Calculated properties

[PET-OMat-S (machine-learned potential)] Cd2AsCl (P3m1): shear modulus (Hill average) = 8.05 GPa, Young's modulus (Hill average) = 21.70 GPa, elastic constant C11 = 55.46 GPa, elastic constant C12 = 35.26 GPa, elastic constant C13 = 11.17 GPa, elastic constant C33 = 23.13 GPa
[PBE] Na3TaNb2O9 (P-3m1), (0001) in-plane biaxial strain of +3%: lattice constant a = 5.787 Å, lattice constant c = 6.699 Å, density = 4.955 g/cm³, mean distance to the nearest neighbour = 2.163 Å, shortest distance from O to its first shell of neighbours = 2.007 Å, longest distance from O to its first shell of neighbours = 2.013 Å
[rev-vdW-DF2] HfTiNbN3 (I4mm): density of states within about 0.2 eV of the Fermi level = 0.357 states/eV per atom
[GFN1-xTB (tight binding)] α-Si3N4 (P31c), (0001) in-plane biaxial strain of -1%: volume = 11 Å³ per atom; vs experimental value: unstrained Si3N4 (P31c): volume 10.49 Å³/atom (diffraction)
[MACE-MPA-0 (machine-learned potential)] TaNb3V2C3 (Cm), +2.25% [001]/[010] shear strain: energy relative to the unstrained cell = 1.202 meV/atom, shear stress = 1.308 GPa
[LDA] WZrS4 (C2/m), at p = 3 GPa: density of states within about 0.4 eV of the Fermi level = 0.543 states/eV per atom
[r²SCAN] 6R-CaGe2 (R-3m): density of states at the Fermi level = 0.101 states/eV per atom
[PBE] Cd3ZnSe2Te2 (P3m1), -4.5% uniaxial deformation along [0001], cell otherwise fixed: energy relative to the unstrained cell = 15.35 meV/atom, uniaxial stress, positive in tension = -3.548 GPa
[PBEsol] LaScO3 (P3m1): volume = 14 Å³ per atom; vs experimental value: LaScO3 (Pnma): volume 13.31 Å³/atom (diffraction)
[LDA] W3GeSi5 (Imm2) (remark: doubtful): density of states within about 0.2 eV of the Fermi level = 0.115 states/eV per atom
[PET-OMat-S (machine-learned potential)] Pt3Zn3Ga2 (Pm) (remark: without LO-TO splitting): highest zone-center phonon = 211 cm⁻¹
[PBE] NaLuTi2O6 (Amm2), at p = 5 GPa: lattice constant a = 7.660 Å, lattice constant b = 5.385 Å, lattice constant c = 5.526 Å, density = 5.678 g/cm³, mean distance to the nearest neighbour = 1.963 Å, shortest distance from Na to its first shell of neighbours = 2.489 Å